DFT results

crystal & space group & theory & remark & result & experimental value \\
\hline
K2NiF4-type Ca2GeO4 & I4/mmm & r²SCAN & - & band gap pressure coefficient 68.3 meV/GPa; calculated derivative of the band gap with respect to ln V -10.5 eV; calculated hydrostatic deformation potential of the lowest direct gap (dE/d ln V) -10.5 eV; bulk modulus B 155 GPa & - \\
yttrium oxyorthogermanate (Y$_{2}$GeO$_{5}$) & Pnma & r²SCAN & - & band gap pressure coefficient 39.7 meV/GPa; calculated derivative of the band gap with respect to ln V -6.01 eV; calculated hydrostatic deformation potential of the lowest direct gap (dE/d ln V) -6.44 eV; bulk modulus B 151 GPa & - \\
RbPdAlF$_{6}$ & Pnma & r²SCAN & - & band gap pressure coefficient -37.8 meV/GPa; calculated derivative of the band gap with respect to ln V 1.47 eV; calculated hydrostatic deformation potential of the lowest direct gap (dE/d ln V) 1.47 eV; d ln M/d ln V -0.05; bulk modulus B 38.9 GPa & - \\
MgZnTe$_{2}$ & P3m1 & r2SCAN+rVV10 & - & band gap pressure coefficient 77.2 meV/GPa; calculated derivative of the band gap with respect to ln V -3.38 eV; calculated hydrostatic deformation potential of the lowest direct gap (dE/d ln V) -3.38 eV; bulk modulus B 43.8 GPa & - \\
delafossite silver aluminium oxide & R$\bar{3}$m & r²SCAN & - & band gap pressure coefficient 16.1 meV/GPa; calculated derivative of the band gap with respect to ln V -2.76 eV; calculated hydrostatic deformation potential of the lowest direct gap (dE/d ln V) 0.65 eV; bulk modulus B 172 GPa & - \\
SrCa$_{2}$Sc$_{6}$O$_{12}$ & P$\bar{3}$ & r²SCAN & - & band gap pressure coefficient 34.3 meV/GPa; calculated derivative of the band gap with respect to ln V -5.42 eV; calculated hydrostatic deformation potential of the lowest direct gap (dE/d ln V) -5.42 eV; bulk modulus B 158 GPa & - \\
Cd$_{3}$BeS$_{4}$ & P$\bar{4}$3m & r²SCAN & - & band gap pressure coefficient 43.2 meV/GPa; calculated derivative of the band gap with respect to ln V -2.94 eV; calculated hydrostatic deformation potential of the lowest direct gap (dE/d ln V) -3.25 eV; bulk modulus B 68.0 GPa & - \\
CsLaFeZr$_{6}$Cl$_{18}$ & P$\bar{3}$1c & r2SCAN+rVV10 & - & band gap pressure coefficient -8.4 meV/GPa; calculated derivative of the band gap with respect to ln V 0.18 eV; calculated hydrostatic deformation potential of the lowest direct gap (dE/d ln V) 0.16 eV; bulk modulus B 21.4 GPa & - \\
Zn$_{5}$Te$_{4}$S & Imm2 & r2SCAN+rVV10 & - & band gap pressure coefficient 48.5 meV/GPa; calculated derivative of the band gap with respect to ln V -2.72 eV; calculated hydrostatic deformation potential of the lowest direct gap (dE/d ln V) -2.77 eV; bulk modulus B 56.1 GPa & - \\
Sr$_{3}$LaFe$_{2}$Ta$_{2}$O$_{12}$ & P1 & r2SCAN+U & - & band gap pressure coefficient -15.0 meV/GPa; calculated derivative of the band gap with respect to ln V 2.41 eV; d ln M/d ln V 0.01; bulk modulus B 161 GPa & - \\
trimanganese bis(orthophosphate) (Mn$_{3}$(PO$_{4}$)$_{2}$) & P2$_{1}$/c & r2SCAN+U & - & band gap pressure coefficient 12.0 meV/GPa; calculated derivative of the band gap with respect to ln V -1.06 eV; calculated hydrostatic deformation potential of the lowest direct gap (dE/d ln V) -1.02 eV; d ln M/d ln V 0.05; bulk modulus B 88.9 GPa & - \\
Sr$_{2}$GaNbO$_{6}$ & C2/m & r²SCAN & - & band gap pressure coefficient 17.7 meV/GPa; calculated derivative of the band gap with respect to ln V -3.14 eV; calculated hydrostatic deformation potential of the lowest direct gap (dE/d ln V) -3.16 eV; bulk modulus B 178 GPa & - \\
defect chalcopyrite HgIn$_{2}$Te$_{4}$ & - & r2SCAN+rVV10 & - & band gap pressure coefficient 29.1 meV/GPa; calculated derivative of the band gap with respect to ln V -0.85 eV; calculated hydrostatic deformation potential of the lowest direct gap (dE/d ln V) -0.85 eV; bulk modulus B 29.1 GPa & HgIn2Te4 (defect stannite, I-42m): bulk modulus = 29.9 GPa (single crystal, 77 K or room temperature, ultrasonic pulse superposition) \\
BaAuScSe3 & P21/m & r2SCAN+rVV10 & - & band gap pressure coefficient 3.6 meV/GPa; calculated derivative of the band gap with respect to ln V -0.18 eV; calculated hydrostatic deformation potential of the lowest direct gap (dE/d ln V) -0.18 eV; bulk modulus B 50.6 GPa & - \\
Ba$_{2}$PtSnO$_{6}$ & R$\bar{3}$m & r²SCAN & - & band gap pressure coefficient 32.7 meV/GPa; calculated derivative of the band gap with respect to ln V -3.93 eV; calculated hydrostatic deformation potential of the lowest direct gap (dE/d ln V) -3.52 eV; bulk modulus B 120 GPa & - \\
SrCuScSe3 & Cmcm & r²SCAN & - & band gap pressure coefficient -15.8 meV/GPa; calculated derivative of the band gap with respect to ln V 0.89 eV; calculated hydrostatic deformation potential of the lowest direct gap (dE/d ln V) -0.15 eV; bulk modulus B 56.1 GPa & - \\
Ba$_{2}$MnS$_{3}$ & Pnma & r2SCAN+rVV10 & - & band gap pressure coefficient -47.9 meV/GPa; calculated derivative of the band gap with respect to ln V 2.31 eV; calculated hydrostatic deformation potential of the lowest direct gap (dE/d ln V) 2.31 eV; d ln M/d ln V 0.09; bulk modulus B 48.2 GPa & - \\
dipotassium sodium citrate (C$_{6}$H$_{5}$K$_{2}$NaO$_{7}$) & P$\bar{1}$ & r2SCAN+rVV10 & - & band gap pressure coefficient -20.9 meV/GPa; calculated derivative of the band gap with respect to ln V 0.59 eV; calculated hydrostatic deformation potential of the lowest direct gap (dE/d ln V) 0.63 eV; bulk modulus B 28.3 GPa & - \\
ZnMnP$_{2}$O$_{7}$ & P2$_{1}$/c & r2SCAN+U & - & band gap pressure coefficient -2.3 meV/GPa; calculated derivative of the band gap with respect to ln V 0.28 eV; calculated hydrostatic deformation potential of the lowest direct gap (dE/d ln V) 0.19 eV; d ln M/d ln V 0.02; bulk modulus B 120 GPa & - \\
Bi$_{4}$V$_{2}$O$_{11}$ & P2$_{1}$/c & r²SCAN & - & band gap pressure coefficient -33.9 meV/GPa; calculated derivative of the band gap with respect to ln V 1.62 eV; bulk modulus B 47.8 GPa & - \\
C7H11KO9S & P-1 & r2SCAN+rVV10 & - & band gap pressure coefficient -23.5 meV/GPa; calculated derivative of the band gap with respect to ln V 0.44 eV; calculated hydrostatic deformation potential of the lowest direct gap (dE/d ln V) 1.41 eV; bulk modulus B 18.7 GPa & - \\
CsLiCl$_{2}$ & C2/c & r2SCAN+rVV10 & - & band gap pressure coefficient 229 meV/GPa; calculated derivative of the band gap with respect to ln V -3.89 eV; calculated hydrostatic deformation potential of the lowest direct gap (dE/d ln V) -3.89 eV; bulk modulus B 17.0 GPa & - \\
Ho2O3 & P-3m1 & r²SCAN & 4f levels left out & band gap pressure coefficient 12.1 meV/GPa; calculated derivative of the band gap with respect to ln V -1.89 eV; calculated hydrostatic deformation potential of the lowest direct gap (dE/d ln V) -7.40 eV; bulk modulus B 156 GPa & Ho2O3 (Ia-3): bulk modulus = 155 GPa (powder, equation of state) \\
Dy$_{2}$OSeF$_{2}$ & P6$_{3}$/m & r²SCAN & 4f levels left out & band gap pressure coefficient -5.4 meV/GPa; calculated derivative of the band gap with respect to ln V 0.54 eV; calculated hydrostatic deformation potential of the lowest direct gap (dE/d ln V) 0.62 eV; bulk modulus B 100 GPa & - \\